DFT results

| Crystal | Symmetry | System | Functional | Remark | Result | expt. |
|---|---|---|---|---|---|---|
| NaFeSnO4 | Pmc21, orthorhombic | (010) face | the study of adsorption in HSE06 (starting from r2SCAN's structures) | - | energy of adsorption of OH from the Heyd–Scuseria–Ernzerhof (HSE06) functional 1.40 eV | - |
| LiLaSb | P63/mmc, hexagonal | - | r2SCAN+rVV10 | - | atomic volume 25.8 Å3/atom | - |
| KAlO2 | I-42d, tetragonal | - | r2SCAN+rVV10 | - | D_calc 2.87 g/cm3; ΔE vs. competing phases 6 meV/atom; energy of cohesion 5.44 eV per atom | - |
| KInSe2 | I4/mcm, tetragonal | - | r2SCAN+rVV10 | - | bulk modulus B 27 GPa | - |
| Ag2HgSiTe4 | I-42m, tetragonal | Ni at the Ag position (Ni_Ag) | r2SCAN+rVV10, against HSE06's band edges | - | donor ionization energy ΔED from the conduction band edge 0.36 eV; trap depth of the deepest defect level, relative to the nearest band edge 0.31 eV; defect emission peak energy 0.24 eV; classical capture barrier 0.11 eV | - |
| Te17Se12 | P1, triclinic | (1-10) face | r2SCAN+rVV10 | - | γ_surf 0.22 J/m2 | - |
| Gd8Al7SbO24 | P-1 | (20-3) surface | DFT-r2SCAN | - | γ_surf 1.12 J/m2 | - |
| RaNb8O14 | Pbam, orthorhombic | neutral missing O atom (v_O), O-rich chemical potentials | DFT-r2SCAN | - | E_form 4.93 eV | - |
| Bi2Sn3O9 | P63/m | - | DFT-HSE06 | - | theoretical band gap 3.98 eV | - |
| Mg24Zn4Ni3GeO32 | I4/mmm, tetragonal | (100) face | r2SCAN+U | - | γ_surf 0.97 J/m2 | - |
| BaTa2O6 | Pmc21 | - | DFT-r2SCAN | no self-trapped carrier was found | self-trapping energy of the electron polaron 0.00 eV | - |
| Cr3Si-type Mo3Si | - | - | r2SCAN+rVV10 | - | atomic volume 14.5 Å3/atom | volume 14.58 Å³/atom (diffraction) |
| Al2SiTe | I-42d, tetragonal | - | DD-r2SCANH with spin-orbit coupling | - | theoretical band gap 1.60 eV | - |
| Gd11BiAl20O48 | F222, orthorhombic | - | DFT-r2SCAN | the magnetic order is undecided | maximum local magnetic moment 6.87 μB; Js 0.09 T; ferromagnetic stabilization energy relative to the lowest competing magnetic order -1 meV per magnetic atom | - |
| Ca5Ge3O11 | C2/m, monoclinic | - | DFT-HSE06 | - | total magnetic moment per atom 0.00 μB/atom | - |
| TiW12Mo11O48 | Cmmm, orthorhombic | - | r2SCAN+U | - | atomic volume 11.7 Å3/atom | - |